Computed values

| Formula | Space group | Method | Formation energy per atom [eV atom⁻¹] | observed |
|---|---|---|---|---|
| HgGaIO6 | P-31c, trigonal | r2SCAN+rVV10 | -0.88 | - |
| ordered RuGa0.5Al0.5 | Fm-3m, cubic | r²SCAN | -0.52 | - |
| Fe4As2O9 | P321, trigonal | r2SCAN+U | -1.55 | - |
| ordered Cs4Ta0.5Nb0.5AsS3 | P1, triclinic | HSE06+D3 | -1.19 | - |
| ordered Hg0.25Cd0.75Te | I-42m, tetragonal | r2SCAN+rVV10 | -0.43 | - |
| Ba6In2Al10O23(O2) | C2, monoclinic | r²SCAN | -3.00 | - |
| tetragonal rubidium cadmium fluoride | - | r²SCAN | -2.72 | - |
| Cu2V2O7 (copper pyrovanadate) | C2, monoclinic | r2SCAN+U+rVV10 | -1.73 | - |
| YAg3Si2O7 | P6_3/m, hexagonal | r²SCAN | -2.21 | - |
| Sc3B4Sb | P-6m2 | r²SCAN | -0.83 | - |
| CaMgMo2O8 | C2/m, monoclinic | HSE | -2.42 | - |
| Ti2Co3Ni3 | P-6m2, hexagonal | r²SCAN | -0.28 | - |
| La3HfN4 | R-3m, rhombohedral | r²SCAN | -1.58 | - |
| W23Re3GeAs | P4mm, tetragonal | r²SCAN | 0.04 | - |
| NaCa3GeSe3 | P-42m, tetragonal | r²SCAN | -1.74 | - |
| PdIn | Pm-3m | LDA | -0.54 | formation enthalpy = -0.6364 eV/atom (powder, 320 K, liquid-tin solution calorimetry) |
| LiFeIr3Al | P3m1, trigonal | r²SCAN | -0.50 | - |
| Hf2NiAl3 | R-3m | r²SCAN | -0.59 | - |
| Li3B13N13 | Pm, monoclinic | r2SCAN+rVV10 | -1.26 | - |
| CoZn2 | P-3m1 | r²SCAN | 0.05 | - |
| Hf8CN4 | R-3m, rhombohedral | r²SCAN | -1.36 | - |
| Ca3Hf2O7 | Cmc2_1, orthorhombic | r²SCAN | -3.56 | - |
| CsTi12B6O6N6 | P-62m | r2SCAN+rVV10 | -2.10 | - |
| ScNiB4 | Pbam, orthorhombic | r²SCAN | -0.60 | - |
| Ca8Ni15SiO24(O2)8 | Pm, monoclinic | r2SCAN+U | -1.45 | - |
| CrSi2-type niobium digermanide | - | r²SCAN | -0.33 | formation enthalpy = -20.8 kcal/mol (298 K) |
| ScHfZr3C4Sb | P6_3mc, hexagonal | r²SCAN | -0.98 | - |
| Ba2Bi2O7 | Imma, orthorhombic | r2SCAN+rVV10 | -1.90 | - |
| KZn7Pd7VF48 | P1 | r2SCAN0 | -2.08 | - |
| TiWSiO4(PO4)2 | P-1, triclinic | r2SCAN+U+rVV10 | -2.63 | - |
| TaZn2Al | P4/mmm | r²SCAN | -0.21 | - |
| Pt2HfS4 | C2/m, monoclinic | r2SCAN+rVV10 | -0.90 | - |